{"formula": "Th2N2BrCl", "sg": "P21/m", "case": "+3% biaxial strain in the (001) plane", "xc": "PBE0", "computed E_gap [eV]": 4.56}
{"formula": "Hf1 Nb1 Se4", "sg": "P2/m, no. 10", "case": "under 4 GPa pressure", "xc": "LDA", "computed E_gap [eV]": 0.00}
{"formula": "Br2 Ni1", "sg": "R3̄m, no. 166", "case": "biaxially strained by +1.6% in the (0001) plane", "expt.": "unstrained Br2 Ni1 (R-3m): band gap 3.5 eV (single crystal, 100 K, photoconductivity)", "xc": "PBE+D3(BJ)", "computed E_gap [eV]": 0.64}
{"formula": "C4 Ta3 W3", "sg": "P3m1, no. 156", "xc": "LDA", "computed E_gap [eV]": 0.00}
{"formula": "ZrSiO4", "sg": "P2/c", "expt.": "ZrSiO4 (body-centred tetragonal, I41/amd): band gap 6.5 eV (approximate)", "xc": "PBE", "computed E_gap [eV]": 3.48}
{"formula": "As1 In2 N1", "sg": "Pmn2₁, no. 31", "case": "lattice parameters set to In₂NSb values", "xc": "r2SCAN", "computed E_gap [eV]": 0.00}
{"formula": "PbSrRu2O6", "sg": "Imm2", "case": "on the lattice of BaSrRu2O6", "xc": "revPBE", "computed E_gap [eV]": 0.00}
{"formula": "Co2ZrSi2", "sg": "I4/mmm", "case": "-1% biaxial strain in the (001) plane", "xc": "PBE", "computed E_gap [eV]": 0.00}